First-principles data

Task: estimate the HSE06 hybrid DFT result for tetragonal ordered GaP₀.₂As₀.₈ [#119].
Answer: formation energy -0.47 eV atom⁻¹

Q: What does r2SCAN+D3(BJ) give for trigonal Zr₃S₂Se₄ [#164] ((0001) biaxial strain, ε = -1%)?
A: The average volume per atom is 24.2 A^3/atom.

Task: estimate the r2SCAN+D3(BJ) result for monoclinic ordered LaI₀.₅Br₂.₅ [#8].
Answer: harmonic mean of the directional hole effective masses 0.840 m_e, maximum zone-centre phonon frequency ω_max of the modelled cell 165.4 cm⁻¹ and formation energy referenced to the Cmcm phases of LaI₃ and LaBr₃ 8.189 meV atom⁻¹

Task: estimate the DFT-LDA result for rhombohedral ScVN₂ [#166].
Answer: near-Fermi-level density of states (DOS, window half-width ≈ 0.2 eV) 0.468 states/eV per atom and mean carrier speed at the Fermi energy 3.398 10⁵ m/s

Q: What does optB88-vdW give for orthorhombic NbRuIrCo [#47] (at 3 GPa)?
A: The near-Fermi-level density of states (DOS, window half-width ≈ 0.2 eV) is 0.878 states/eV per atom and the mean carrier speed at the Fermi energy is 4.075 10⁵ m/s.

Q: What does DFT (PBEsol) give for orthorhombic YIrAl₂ [#63]?
A: The θ_D from elastic constants is 310.7 K.

Q: What does r2SCAN meta-GGA give for tetragonal WNi₃In₂ [#123] (remark: without LO-TO splitting)?
A: The top zone-centre optical mode is 216 cm⁻¹.

Task: estimate the SevenNet-l3i5 (machine-learned potential) result for orthorhombic IrNi₅ [#65].
Answer: average volume per atom 11.4 A^3/atom

Q: What does PBE0-1/3 give for tetragonal ordered ZnS₀.₈Te₀.₂ [#119]?
A: The bulk modulus is 71 GPa.

Task: estimate the HSE06+D3(BJ) result for In4S3SeTe2 [R3m] (on the lattice of Sb4S3SeTe2).
Answer: near-Fermi-level density of states (DOS, window half-width ≈ 0.2 eV) 0.104 states/eV per atom

Q: What does r2SCAN meta-GGA give for Ca2Cu2SiGe [P-6m2] (remark: without LO-TO splitting)?
A: The top zone-centre optical mode is 311 cm⁻¹.

Task: estimate the r2SCAN+SOC result for cubic GaSe [#225].
Answer: near-Fermi-level density of states (DOS, window half-width ≈ 0.2 eV) 0.411 states/eV per atom and mean carrier speed at the Fermi energy 9.695 10⁵ m/s

Q: What does SOGGA give for tetragonal ScPt₅Si [#123]?
A: The near-Fermi-level density of states (DOS, window half-width ≈ 0.2 eV) is 0.375 states/eV per atom.

Task: estimate the PET-OMat-S (machine-learned potential) result for orthorhombic Au₄AgSn₃ [#25] (under uniaxial strain of -1% in the [001] direction).
Answer: average volume per atom 23.1 A^3/atom

Task: estimate the r2SCAN meta-GGA result for rhombohedral KTlBa₂Br₆ [#146].
Answer: electron effective mass 1.24 m_e

Task: estimate the MS2 result for monoclinic Na₂LaBiTe₄ [#10].
Answer: average volume per atom 33.1 A^3/atom

Q: What does HSE06 hybrid DFT give for cubic ordered Mg₀.₂₅Hg₀.₇₅Te [#215]?
A: The calculated band gap is 0.71 eV.

Task: estimate the PET-OMat-S (machine-learned potential) result for tetragonal FeCo₂Ga₃ [#123].
Answer: lowest optical-branch frequency at the BZ center (negative for an imaginary mode) 118.0 cm⁻¹

Q: What does DFT (PBEsol) give for cubic Hf₂MoAu [#225]?
A: The C44 is 77.69 GPa, the orientationally averaged unscreened plasma frequency is 5.036 eV, the mean ρ_0 × λ over crystal directions is 9.458 10⁻¹⁶ Ω m², the Poisson's ratio ν_H in the Hill approximation is 0.347, the polycrystalline P-wave velocity is 4.117 km/s and the polycrystalline transverse sound velocity is 1.994 km/s.

Task: estimate the PBEsol+DMFT result for orthorhombic VS [#62] (sheared by +1.5% between the [001] and [100] axes).
Answer: maximum long-time d-shell magnetic moment in the paramagnetic phase 0.394 Bohr magnetons, largest instantaneous d-shell magnetic moment 1.881 Bohr magnetons and mass enhancement m*/m 1.470

Q: What does GW (G₀W₀@PBEsol) give for monoclinic Cu₂CaSiS₃Se [#8]?
A: The calculated direct band gap is 2.544 eV.

Task: estimate the HISS result for tetragonal RhAlCu₆ [#123].
Answer: calculated band gap 0.00 eV

Task: estimate the TASK result for rhombohedral KSmSe₂ [#166].
Answer: near-Fermi-level density of states (DOS, window half-width ≈ 0.2 eV) 1.155 states/eV per atom, mean carrier speed at the Fermi energy 0.689 10⁵ m/s, degree of spin polarisation around E_F 99.99 % and largest local magnetic moment (spin contribution) 5.148 Bohr magnetons

Task: estimate the DFT (PBEsol) result for Sr2AuZn [Amm2].
Answer: near-Fermi-level density of states (DOS, window half-width ≈ 0.2 eV) 0.606 states/eV per atom, mean carrier speed at the Fermi energy 4.303 10⁵ m/s, VRH shear modulus G 14.73 GPa, Hill-averaged Young's modulus 38.62 GPa, orientationally averaged unscreened plasma frequency 3.846 eV and mean ρ_0 × λ over crystal directions 19.43 10⁻¹⁶ Ω m²

Task: estimate the PET-OMat-S (machine-learned potential) result for HfZr3Zn2 [P4mm].
Answer: average volume per atom 20.3 A^3/atom

Q: What does DFT (PBEsol) give for tetragonal Sn₃Ge₂Pb [#119] (remark: without LO-TO splitting)?
A: The top zone-centre optical mode is 209 cm⁻¹.

Task: estimate the DFT (PBEsol) result for monoclinic CaMnS₂O₈ [#12].
Answer: largest local magnetic moment (spin contribution) 4.272 Bohr magnetons

Experiment gives PbO2 (P42/mnm) a highest zone-centre phonon of 653 cm⁻¹ (Raman).
Task: estimate the SevenNet-0+D3(BJ) (machine-learned potential) result for tetragonal PbO₂ [#87] (remark: without LO-TO splitting).
Answer: top zone-centre optical mode 572 cm⁻¹

Q: What does HISS give for Ca2Cu3Si [R-3m] (remark: without LO-TO splitting)?
A: The top zone-centre optical mode is 253 cm⁻¹.

Task: estimate the r2SCAN+SOC result for hexagonal YRhP [#189].
Answer: near-Fermi-level density of states (DOS, window half-width ≈ 0.2 eV) 0.651 states/eV per atom

Q: What does optB88-vdW give for trigonal La₃As₂P [#164] (remark: without LO-TO splitting)?
A: The top zone-centre optical mode is 248 cm⁻¹.

When BaSi2 (P-3m1) is measured, the volume is 25.20 Å³/atom (diffraction).
Task: estimate the vdW-DF-C09 result for trigonal BaSi₂.
Answer: average volume per atom 25.1 A^3/atom